Simulation summary

PtAu8 in I4/mmm by r²SCAN+SOC → density of states within about 0.2 eV of the Fermi energy 0.296 states/eV per atom
C3H3N7O3 in P-1, +1.6% biaxial strain in the (100) plane by DFT (LDA) → mh* (harmonic average over directions) 4.947 mₑ
Sn7S6Se in R-3, +0.75% biaxial strain in the (11-20) plane by PET-MAD-S 1.6 (machine-learned potential) → cell volume per atom 25.5 Å³/atom
Co2Pd in P-3m1 by EAM (force field) → cell volume per atom 12.6 Å³/atom
Ga4B2P5Sb in P3m1 by PET-OMat-S (machine-learned potential) → G_VRH 34.57 GPa, E_VRH 91.01 GPa, elastic stiffness constant C11 128.5 GPa, elastic stiffness constant C12 44.52 GPa, elastic stiffness constant C13 61.61 GPa, elastic stiffness constant C33 159.8 GPa
MgMoN2 in R-3m by SevenNet-0 (machine-learned potential) → cell volume per atom 9.9 Å³/atom; vs experimental value: MgMoN2 (P63/mmc): volume = 9.68 Å³/atom (298 K, diffraction)
Ga4B3Sb7 in R3 by DFT-HSE06 → calculated band gap 1.10 eV
ordered MoReS2.5Te1.5 in P3m1 by HSE06+D3(BJ) → density of states within about 0.4 eV of the Fermi energy 0.315 states/eV per atom
KLaSe2 in R-3m by GW (G0W0@r²SCAN) → calculated band gap 3.52 eV
Hg3HfSe2Br6 in P21/c, +3.38% shear strain between [100] and [010] by DFT-PBEsol → mh* (harmonic average over directions) 1.206 mₑ, strain-induced change in total energy 1.231 meV atom⁻¹, shearing stress (τ) 0.417 GPa
Sr5Ga5Si in P-6m2 by PET-MAD-S 1.6 (machine-learned potential) → cell volume per atom 26.6 Å³/atom
KScHfTiO6 in F-43m by DFT (LDA) → E_form -3.12 eV atom⁻¹
LaYCN2O2 in P3m1 by DFT-HSE06 → E_form -2.28 eV atom⁻¹
Sr2ZrSnO6 in C2/m, on the lattice of Sr2ZrTiO6 by DFT-HSE06 → calculated band gap 6.26 eV
V2CTe in P63/mmc by DFT-r2SCAN → density of states within about 0.2 eV of the Fermi energy 0.881 states/eV per atom, G_VRH 56.82 GPa, E_VRH 151.5 GPa, elastic stiffness constant C11 241.9 GPa, elastic stiffness constant C12 110.8 GPa, elastic stiffness constant C13 102.2 GPa
HfWN2 in P-6, +1.6% biaxial strain in the (10-10) plane, other dimensions held by MACE-MPA-0 (machine-learned potential) → strain-induced change in total energy 8.376 meV atom⁻¹, average in-plane normal stress (+ tensile, − compressive) 7.037 GPa
Pt2NiSi3 in R3m by DFT-HSE06 → calculated band gap 0.00 eV
ZnGaAlS4 in I-4, at 0.5 GPa by DFT-PBEsol → wavenumber of the lowest-lying optical phonon at the Brillouin zone centre (negative if imaginary) 104.8 cm-1
TiGeO4 in Cmmm by GW (G0W0@PBE) → calculated direct gap Eg,dir 2.842 eV
Co3PO7 in R3m by DFT-PBEsol (remark: not the ground state; doubtful: the average over energy may be far from the value at the Fermi level itself, and can even change the other way) → density of states within about 0.4 eV of the Fermi energy 0.560 states/eV per atom
CuTaF6 in P42/mcm by DFT-r2SCAN → theoretical density 5.908 g/cm³, average nearest-neighbor distance 1.944 angstrom, a 4.742 angstrom, cell length c 8.961 angstrom, ⟨d⟩ from the Cu site to its 4 NNs 2.168 angstrom
Ba2BiPO6 in Fm-3m by DFT-PBEsol (remark: doubtful) → mh* (harmonic average over directions) 1.046 mₑ
Rh7Ni5 in Pmm2 by DFT-HSE06 (remark: doubtful: it includes the strain energy of another functional's geometry) → E_form -0.08 eV atom⁻¹
Ba6Tc2N6O in R-3 by DFT-PBEsol → G_VRH 28.03 GPa, E_VRH 72.15 GPa, elastic stiffness constant C11 115.5 GPa, elastic stiffness constant C12 42.00 GPa, elastic stiffness constant C13 31.85 GPa, elastic stiffness constant C33 78.40 GPa
In2GaPAs2 in Pm by r²SCAN+rVV10 (remark: doubtful: the gap is so narrow that the bands may be inverted) → mh* (harmonic average over directions) 0.078 mₑ
Pd2Pb in P63/mmc by EAM (force field) → elastic stiffness constant C11 61.25 GPa, elastic stiffness constant C12 178.2 GPa, elastic stiffness constant C13 60.10 GPa, elastic stiffness constant C33 174.0 GPa, elastic stiffness constant C44 4.12 GPa
Ca4Sn2S3O5 in Pm, -0.5% biaxial strain in the (001) plane by WC (remark: doubtful) → mh* (harmonic average over directions) 0.769 mₑ
Sr2CuNi3P4 in P-4m2 by PBEsol+DMFT → maximum PM-phase persistent d-shell moment 0.143 μB, largest instantaneous d-shell moment m_inst 1.005 μB, quasiparticle mass renormalisation 1.276
YIn2Ga2N5 in Immm by DFT-r2SCAN → theoretical density 7.425 g/cm³, average nearest-neighbor distance 2.199 angstrom, a 3.177 angstrom, length of lattice vector b 4.671 angstrom, cell length c 15.91 angstrom, ⟨d⟩ from the Y site to its 6 NNs 2.367 angstrom
Nb2TaAl in P4/mmm by DFT-HSE06 (remark: doubtful: it includes the strain energy of another functional's geometry) → E_form -0.23 eV atom⁻¹
Mg2Cd5Te7 in R3m by DFT-PBEsol → mh* (harmonic average over directions) 0.227 mₑ
InSnO3 in P-31m by DFT-r2SCAN → electron effective mass m* 0.23 mₑ